Q: What does PET-MAD-S 1.6 (machine-learned potential) give for Zr<sub>6</sub>CN<sub>3</sub> [R3] (-4.5% biaxial strain parallel to (0001))?
A: The strain energy per atom is 71.92 meV/atom and the average in-plane stress (σ<sub>xx</sub> + σ<sub>yy</sub>)/2 (tensile > 0) is -18.61 GPa.

Q: What does PBE give for an isolated sheet of BiSb<sub>3</sub>Se<sub>6</sub> (remark: doubtful: the cells may differ in a second way, such as a distortion that only some of them made, so their differences needn't come from the stated change)?
A: The electron affinity χ is 4.0 eV.

Q: What does LDA give for CsAlSiO<sub>4</sub> [P1]?
A: The E<sub>f</sub> is -3.1 eV per atom.

Q: What does PBEsol give for Fe3Co5 [Amm2] (-1.2% biaxial strain in the (001) plane) (remark: doubtful)?
A: The DOS within ~0.2 eV of E<sub>F</sub> is 1.221 states/eV per atom and the near-E<sub>F</sub> spin polarization is -38.71 %.

Task: estimate the PBEsol result for Ga<sub>4</sub>PBi<sub>2</sub>Sb [I-42m] ([001] axis strained by +4.5%, remaining dimensions unchanged).
Answer: strain energy per atom 12.43 meV/atom and uniaxial stress (tension positive) 3.260 GPa

Task: estimate the PBE+D3(BJ) result for WMo<sub>2</sub>S<sub>6</sub> [P3m1] (under uniaxial strain of +2% in the [11-20] direction).
Answer: unit cell dimension a 3.158 angstrom, c-axis lattice parameter 17.94 angstrom, ρ 6.015 g/cm³, avg. NN distance r<sub>NN</sub> 2.396 angstrom, shortest W–neighbor distance in the first coordination shell 2.401 angstrom and d<sub>max</sub> from W to its first coordination shell 2.418 angstrom

Q: What does PBE give for LuY2Fe3Ge6 [Cmmm]?
A: The E<sub>f</sub> is -0.5 eV per atom.

Task: estimate the r2SCAN result for potassium metaantimonate [Pnma] (-2.4% biaxial strain parallel to (100)).
Answer: calculated band-gap energy 0.3 eV

Task: estimate the LDA+SOC result for Ge<sub>2</sub>Ga<sub>2</sub>Te<sub>5</sub> [P-3m1].
Answer: DOS within ~0.2 eV of E<sub>F</sub> 0.405 states/eV per atom

Q: What does PBEsol give for Sn<sub>3</sub>S<sub>2</sub>Se [P-3m1] (under uniaxial strain of +0.5% in the [11-20] direction)?
A: The atomic volume is 25 Å³ per atom.

Task: estimate the PBEsol result for CuCo<sub>5</sub>O<sub>8</sub> [F-43m].
Answer: atomic volume 9 Å³ per atom

Q: What does PET-OMat-S (machine-learned potential) give for yttrium oxide [R-3c]?
A: The atomic volume is 15 Å³ per atom.
Measurements on Y2O3 (Ia-3) find a volume of 14.91 Å³/atom (diffraction).

Task: estimate the MACE-MPA-0 (machine-learned potential) result for Mg<sub>2</sub>CdO<sub>3</sub> [Immm].
Answer: atomic volume 11 Å³ per atom

Task: estimate the SevenNet-l3i5 (machine-learned potential) result for CaSrTi<sub>2</sub>O<sub>6</sub> [Amm2].
Answer: atomic volume 12 Å³ per atom

Task: estimate the LDA result for WMoN<sub>2</sub> [Pnnm] (remark: doubtful: the cells may differ in a second way, such as a distortion that only some of them made, so their differences needn't come from the stated change).
Answer: ρ 13.10 g/cm³ and avg. NN distance r<sub>NN</sub> 2.155 angstrom

Q: What does PBE give for In4GaBi5 [R3m] (+1.5% biaxial strain in the (0001) plane)?
A: The atomic volume is 40 Å³ per atom.